Computed values

## Al2LaMgPt2 (space group P-3m1)
r²SCAN results
remark: without LO-TO splitting
top optical phonon: 345 cm-1

## CaGe2O5 (space group P-1), (100)-plane biaxial strain: +2%, cell clamped out of plane
PET-OMat-S (machine-learned potential) results
remark: without LO-TO splitting
top optical phonon: 766 cm-1

## CaScZn4 (space group Pmmm), (001) plane strained biaxially by +2%
r²SCAN results
remark: without LO-TO splitting
top optical phonon: 219 cm-1

## HfMoNb2 (space group Immm)
GGA-PBEsol results
remark: without LO-TO splitting
top optical phonon: 202 cm-1

## 27R-carborundum, uniaxial [1-100] strain of +1.5%
non-SCC DFTB (tight binding) results
remark: without LO-TO splitting
top optical phonon: 793 cm-1
expt.: unstrained SiC (3C (zinc blende), F-43m): highest zone-centre phonon = 797.5 cm⁻¹ (292 K, FTIR reflectance)

## Br2FrK (space group R-3m), lattice parameters set to FrKI2 values
GGA-PBEsol results
remark: without LO-TO splitting
top optical phonon: 81 cm-1

## Cd5Mg3S5Te3 (space group P3m1)
r²SCAN results
remark: without LO-TO splitting
top optical phonon: 374 cm-1

## N2H8AtCl (space group F-43m), at 3 GPa
r²SCAN results
remark: without LO-TO splitting
top optical phonon: 3254 cm-1

## Al3As5B2 (space group R3m), (10-10) plane strained biaxially by -2.4%
r²SCAN results
remark: without LO-TO splitting
top optical phonon: 693 cm-1

## Al6AsP2Sb3 (space group P3m1), (11-20) plane strained biaxially by +3%
PET-OMAD-S (machine-learned potential) results
remark: without LO-TO splitting
top optical phonon: 390 cm-1

## AsAu3Te4 (space group I-42m), (001) plane strained biaxially by +0.75%
r²SCAN results
remark: without LO-TO splitting
top optical phonon: 169 cm-1

## Ga2Hg2S3Se (space group Cm)
rVV10 results
remark: without LO-TO splitting
top optical phonon: 318 cm-1

## Sc3Zn2Al (space group P-3m1)
PET-MAD-S 1.6 (machine-learned potential) results
remark: without LO-TO splitting
top optical phonon: 306 cm-1

## AgCuGePbS3Se (space group P1)
PET-OMat-S (machine-learned potential) results
remark: without LO-TO splitting
top optical phonon: 358 cm-1

## HfAu4 (space group I4/m)
HSE06 results
remark: without LO-TO splitting
top optical phonon: 139 cm-1

## CuMgTiZn (space group F-43m)
SevenNet-l3i5 (machine-learned potential) results
remark: without LO-TO splitting
top optical phonon: 265 cm-1

## blue gold (AuIn2), +1.6% strain along [111], no Poisson relaxation
HISS results
remark: without LO-TO splitting
top optical phonon: 119 cm-1

## KCaBr3 (potassium calcium bromide) (space group Cmcm)
HSE06 results
remark: without LO-TO splitting
top optical phonon: 213 cm-1

## BaAgZnIn (space group R3m)
HSE12s results
remark: without LO-TO splitting
top optical phonon: 151 cm-1

## IO6ScSn (space group P312), (0001)-plane biaxial strain: +2.4%, cell clamped out of plane
r²SCAN results
remark: without LO-TO splitting
top optical phonon: 635 cm-1

## TiAgB (space group Cmcm)
GGA-PBEsol results
remark: without LO-TO splitting
top optical phonon: 848 cm-1

## Zr4In2BC (space group P-3m1)
MACE-MPA-0 (machine-learned potential) results
remark: without LO-TO splitting
top optical phonon: 463 cm-1

## Pd6CuAu2Zn3 (space group Cmmm), at 20 GPa
PET-OMat-S (machine-learned potential) results
remark: without LO-TO splitting
top optical phonon: 262 cm-1

## GeSe4Sn (space group C2/m)
r2SCAN+D3(BJ) results
remark: without LO-TO splitting
top optical phonon: 273 cm-1